Computed values

## CsPbSnF5 (Fmmm)
DFT-LDA results
remark: without LO-TO splitting
ω_max(Γ): 379 cm⁻¹

## Ga2AlAs3 (Imm2), -2% (001) biaxial strain
GGA-PBEsol results
longest Al–X distance (X = first-shell neighbor): 2.442 Å
ε⊥ (normal to the (001) plane): 1.860 %

## alpha-B, +1.2% [1-100]/[0001] shear strain
GW (G0W0@PBE) results
computed smallest direct gap: 2.252 eV
experimental value: B (amorphous): smallest direct gap 2.08 eV (298 K, onset of direct absorption, tentative assignment, 0.37 um film, optical absorption)

## LiVF5 (C2/c), spin-paired calculation
GGA-PBEsol results
remark: doubtful
V/N: 13 Å^3/atom

## VNbCN (R3m), -2.4% (0001) biaxial strain
GGA-PBE results
electronic DOS in a window of about ±0.2 eV centered on the Fermi energy: 0.432 states/eV per atom
mean Fermi speed: 4.682 10⁵ m/s
strain-induced change in total energy: 21.78 meV/atom
direction-averaged in-plane stress σip (positive for tension): -14.69 GPa

## TiHfCSi (R3m)
SevenNet-l3i5 (machine-learned potential) results
lowest optical phonon frequency at Γ (imaginary shown as negative): 157.9 cm⁻¹

## ScTiInC (P-6m2)
PET-OMat-S (machine-learned potential) results
remark: without LO-TO splitting
ω_max(Γ): 524 cm⁻¹

## HfZrCN (P3m1), +2.4% uniaxial strain along [1-100]
r²SCAN results
a-axis length: 3.258 Å
c-axis length: 5.515 Å
density: 9.839 g/cm3
mean nearest-neighbor separation: 2.292 Å
shortest bond length from C to its first coordination sphere: 2.286 Å
longest C–X distance (X = first-shell neighbor): 2.338 Å

## YbO (Fm-3m)
GGA-PBE results
remark: doubtful
V/N: 13 Å^3/atom
experimental value: volume 14.35 Å³/atom (diffraction)

## V2ReOsO8 (P21/m)
PBE+U results
max. atomic spin moment ms: 1.790 Bohr magnetons

## SiF4 (I4/mmm), external pressure of 2 GPa
HSE06@PBE results
computed smallest direct gap: 9.296 eV

## SrBaRhO4 (I4mm)
GGA-PBEsol results
remark: doubtful
electronic DOS in a window of about ±0.2 eV centered on the Fermi energy: 0.539 states/eV per atom
spin polarization P close to the Fermi level: -28.06 %
max. atomic spin moment ms: 0.524 Bohr magnetons